Crystal, Space group, System, Functional, Mean atomic volume [Å3/atom], expt.
VCo2Al, P4/mmm, -, MACE-MPA-0 (machine-learned potential), 11.9, -
krypton, Fm-3m, -, r2SCAN+D3(BJ), 46.3, -
C6H2B2Cl2S4, P-1, at 2 GPa, r2SCAN+D3(BJ), 15.1, -
Fe3Pt2Co5, P4/mmm, -, SevenNet-l3i5 (machine-learned potential), 12.1, -
CaMgPd2Si2, P-3m1, -, DFT-r2SCAN, 18.2, -
CrRh3, Pm-3m, -2% biaxial strain parallel to (001), MACE-MPA-0 (machine-learned potential), 13.5, -
Nb2VSi2, P4/mbm, -, DFT (LDA), 14.5, -
Ba2TaSnO6, P4/mmm, -, DFT-PBEsol, 14.4, -
GdMnSi, P4/nmm, +0.5% biaxial strain in the (100) plane, DFT-PBEsol, 18.0, -
chalcopyrite CdSnAs2, I-42d, -, AM05, 28.2, -
Cu2C2N2TeSe, P3m1, -, MACE-MPA-0 (machine-learned potential), 21.8, -
Ca3AlNSb2, Immm, -, DFT-r2SCAN, 23.1, -
RbCuC2, P4/mmm, -, PET-MAD-S 1.6+D3(BJ) (machine-learned potential), 24.3, volume = 24.47 Å³/atom (diffraction)
Mn2V3AlS8, R-3m, -, PET-OMat-S (machine-learned potential), 18.6, -
Mo2Ag2NiAl3, P4mm, -, PET-OMat-S (machine-learned potential), 15.3, -
Au2In2Sb, P-3m1, -2% biaxial strain parallel to (0001), DFT-PBEsol, 23.3, -